Computed values

1. MgHg2ZnSeTe3 (Cm): r2SCAN cell volume per atom 32 A^3/atom
2. TaMoW2 (Fm-3m): PET-OMAD-S (machine-learned potential) cell volume per atom 16 A^3/atom
3. La3Ag2Al (P-3m1): r2SCAN cell volume per atom 28 A^3/atom
4. CaMgAu2Sn (I-4m2): SevenNet-0 (machine-learned potential) cell volume per atom 24 A^3/atom
5. MgCdZnO3 (P3m1): PET-MAD-S 1.6 (machine-learned potential) cell volume per atom 13 A^3/atom
6. silicon carbide (P3m1): revTPSS cell volume per atom 10 A^3/atom [observed: SiC (24-layer polytype, R3m): volume = 10.37 Å³/atom (diffraction)]
7. CsK2Br3 (Immm): rev-vdW-DF2 cell volume per atom 41 A^3/atom
8. Pt4SeS3 (I-42m): PBEsol cell volume per atom 19 A^3/atom
9. Cu4Si (Im-3m): AM05 cell volume per atom 15 A^3/atom
10. Cu2InGaSe4 (I-4), uniaxial strain ε = +1% along [110]: SevenNet-0 (machine-learned potential) cell volume per atom 24 A^3/atom
11. CsKLi2ZrS4 (P2): MS1 cell volume per atom 28 A^3/atom
12. BaIn2Sb (P4mm): HISS cell volume per atom 34 A^3/atom
13. yttrium orthovanadate (I4_1/amd): r²SCAN-L cell volume per atom 13 A^3/atom [observed: volume = 13.28 Å³/atom (diffraction)]
14. Li3H3ICl2Br3 (Cm): r2SCAN cell volume per atom 24 A^3/atom
15. MoFe2ScN (P4/mmm): r2SCAN cell volume per atom 13 A^3/atom
16. CdIn2GeSbAs3 (Cm), uniaxial strain ε = +1.5% along [010]: LDA cell volume per atom 27 A^3/atom
17. TaPt5 (Cmmm), under an applied pressure of 2 GPa: PET-MAD-S 1.6 (machine-learned potential) cell volume per atom 15 A^3/atom
18. Ag3PdNi (P2/m): PBEsol cell volume per atom 15 A^3/atom
19. TiCuGaAl (Pmmm): r2SCAN cell volume per atom 14 A^3/atom
20. ScCu4In (F-43m), uniaxial strain ε = +1.6% along [001]: BLYP cell volume per atom 16 A^3/atom
21. cinnabar (HgS) (P3221), +1% biaxial strain in the (0001) plane: rev-vdW-DF2 cell volume per atom 25 A^3/atom [observed: unstrained HgS (P3221): volume = 23.55 Å³/atom (diffraction)]
22. SC16 gallium(III) arsenide (Pa-3): PBEsol cell volume per atom 21 A^3/atom [observed: GaAs (F-43m): volume = 22.59 Å³/atom (diffraction)]
23. ordered Cd0.5Zn0.5Te (R3m): PET-MAD-S 1.6 (machine-learned potential) cell volume per atom 32 A^3/atom
24. MnMoS4 (P2/m): r²SCAN+rVV10 cell volume per atom 19 A^3/atom